According to DFT-HSE06, BaP₂Pd in Cmcm has a volume of 20.9 Å³ per atom.
At the DFT-HSE06 level, AlCo₄Nb in F4̄3m shows a volume of 11.7 Å³ per atom.
According to DFT (LDA), ordered Ga₀.₈Al₀.₂As in I4̄ has a volume of 22.2 Å³ per atom.
At the DFT-r2SCAN level, F₆In₂Th in P6̄2m shows a volume of 17.3 Å³ per atom.
At the HISS level, Al₆Sc₂Y in P6/mmm shows a volume of 19.1 Å³ per atom.
At the MACE-MPA-0 (machine-learned potential) level, ordered In₀.₄Ga₀.₆Sb₀.₄As₀.₆ in Imm2 shows a volume of 28.5 Å³ per atom.
According to DFT-r2SCAN, BBr₂KMgO₃Zn in R3 has a volume of 22.8 Å³ per atom.
At the DFT-PBEsol level, Ta3W2V in P4/mmm shows a volume of 16.2 Å³ per atom.
According to DFT-PBEsol, dicalcium stannate in Imma has a volume of 14.5 Å³ per atom. Experiment gives Ca2SnO4 (Pbam) a volume of 13.02 Å³/atom (diffraction).
According to DFT-r2SCAN, ordered MgZn₀.₅Cd₀.₅SnO₄ in Imm2 has a volume of 12.1 Å³ per atom.
At the HSE12s level, La₂P in Pnnm shows a volume of 33.6 Å³ per atom.
At the HISS level, BrF₂Rb in P6₃/mmc (-1% biaxial strain parallel to (0001)) shows a volume of 27.1 Å³ per atom.
At the r2SCAN+rVV10 level, NiRu₅ in P6̄m2 shows a volume of 13.0 Å³ per atom.
According to DFT-HSE06, Ca2HgO3 in R-3m has a volume of 16.0 Å³ per atom.
At the PET-MAD-S 1.6+D3(BJ) (machine-learned potential) level, Al₂GaP₃ in P3m1 (-1.2% biaxial strain parallel to (0001)) shows a volume of 19.8 Å³ per atom.
According to GAM, discandium trisulfide in R3̄c has a volume of 21.5 Å³ per atom.
At the CAM-B3LYP level, CaMgSrTe₃ in C2/c shows a volume of 32.5 Å³ per atom.
At the DFT-r2SCAN level, BiCd₂O₆Sc in R3 shows a volume of 13.0 Å³ per atom.
At the DFT-PBEsol level, Au₂InPdSb₂ in R3m shows a volume of 22.6 Å³ per atom.
According to DFT-r2SCAN, Ga6P2As3Sb in P-4m2 (+2% biaxial strain in the (001) plane) has a volume of 23.3 Å³ per atom.
At the DFT-HSE06 level, In3AlP2As2 in R3m shows a volume of 25.6 Å³ per atom.
At the DFT-HSE06 level, ordered Rb₀.₆Na₀.₄I in Immm shows a volume of 42.6 Å³ per atom.
At the DFT-PBEsol level, Cu₄PdSb in F4̄3m (pressure: 8 GPa) shows a volume of 12.9 Å³ per atom.
At the MACE-MPA-0 (machine-learned potential) level, boron orthophosphate in F4̄3m shows a volume of 13.4 Å³ per atom. When BPO4 (P3121) is measured, the volume is 9.48 Å³/atom (diffraction).
At the SCAN level, fluorite-type PtSn2 in Fm-3m shows a volume of 22.0 Å³ per atom. Measurements on it find a volume of 22.25 Å³/atom (diffraction).
At the rVV10 level, Pt₂S₃Se₃Ta in P3m1 shows a volume of 21.2 Å³ per atom.
At the MS2 level, MgCdO2 in R-3m (+1% biaxial strain in the (0001) plane) shows a volume of 11.3 Å³ per atom.
At the MACE-MPA-0 (machine-learned potential) level, AlTi₄W₃ in Pmmm shows a volume of 16.0 Å³ per atom.
At the DFT-HSE06 level, Ir₇Rh in Fm3̄m shows a volume of 13.9 Å³ per atom.
At the HSE12 level, BeCd3TeS3 in R3m shows a volume of 24.2 Å³ per atom.
At the r2SCAN+D3(BJ)+SOC level, HgMg₂SSe₂ in P3m1 shows a volume of 25.6 Å³ per atom.
At the AM05 level, Cu₂GePY in I4mm shows a volume of 15.6 Å³ per atom.